Simulation summary

* Lu2In2SeS5 (Cm): HSE06+D3 calculated minimum direct band gap 1.632 eV
* HfZrS3Te (P3m1): LDA (remark: doubtful: it includes the strain energy of another functional's geometry) enthalpy of formation -1.47 eV per atom
* CsCdInCl6 (P312): PET-MAD-S 1.6+D3(BJ) (machine-learned potential) VRH shear modulus G 6.79 GPa, isotropic Young's modulus in the Voigt–Reuss–Hill (VRH) scheme 18.18 GPa, elastic constant C11 34.00 GPa, elastic constant C12 17.75 GPa, elastic constant C13 13.94 GPa, elastic constant C33 19.79 GPa
* Mn2Pt3Ni2 (R3m): PBEsol mean atomic volume 13.4 Å3/atom
* V2S5 (P2_1/m), -0.5% uniaxial strain along [010]: rev-vdW-DF2 mean atomic volume 19.9 Å3/atom
* GaB2N2Sb (Fmm2), on the lattice of GaB2N2As: r2SCAN+rVV10 average nearest-neighbor distance ⟨d_NN⟩ 1.615 Å, average Sb-site bond length (3 nearest neighbors) 2.200 Å
* orthorhombic MgSiN2 (Pna21): DD-RSH-CAM calculated minimum direct band gap 6.869 eV; vs experiment: MgSiN2 (Pna21): smallest direct gap 6.35 eV (film, optical transmittance)
* HgZnSe2 (Cm), Cm order with 54% unlike pairs: r²SCAN (remark: doubtful: it includes the strain energy of another functional's geometry) enthalpy of formation -0.52 eV per atom
* CaMnSb2 (P4/nmm), +1.5% biaxial strain in the (001) plane: PBEsol+DMFT largest lasting magnetic moment of any d shell in the paramagnetic regime 4.665 μ_B, largest instantaneous d-shell moment m_inst 4.704 μ_B
* SnClI (Pnma), +1% uniaxial strain along [010], other dimensions held: rev-vdW-DF2 E_strain 0.249 meV atom⁻¹, uniaxial stress σ (positive in tension) 0.375 GPa
* Sr3Bi2S6 (R-3m): TASK hole eff. mass (directional harmonic avg.) 2.402 m_e
* cubic TiS2 (Fd-3m), -1% biaxial strain in the (110) plane: r2SCAN-L calculated E_gap 0.00 eV; vs experiment: unstrained TiS2 (P-3m1): band gap 0.2 eV (approximate, degenerate semiconductor)
* Fe4CoAl5 (P4/mmm): PBEsol net magnetization 0.26 μB/atom
* Mg3Sn4GeO8 (Pm), at 6 GPa: r2SCAN+rVV10 mean atomic volume 13.8 Å3/atom
* MgAl2HfO6 (P-3m1): r2SCAN+D3(BJ) lowest photon energy hν with α ≥ 10 μm⁻¹ 5.851 eV, reflectance R at λ = 589 nm 9.222 %, RI at 589 nm 1.872, imaginary part of the refractive index at 589 nm 0.000, RI at 193 nm 2.348, imaginary part of the refractive index at 193 nm 0.576
* BAlN2 (Pca2_1): PBEsol calculated minimum direct band gap 4.315 eV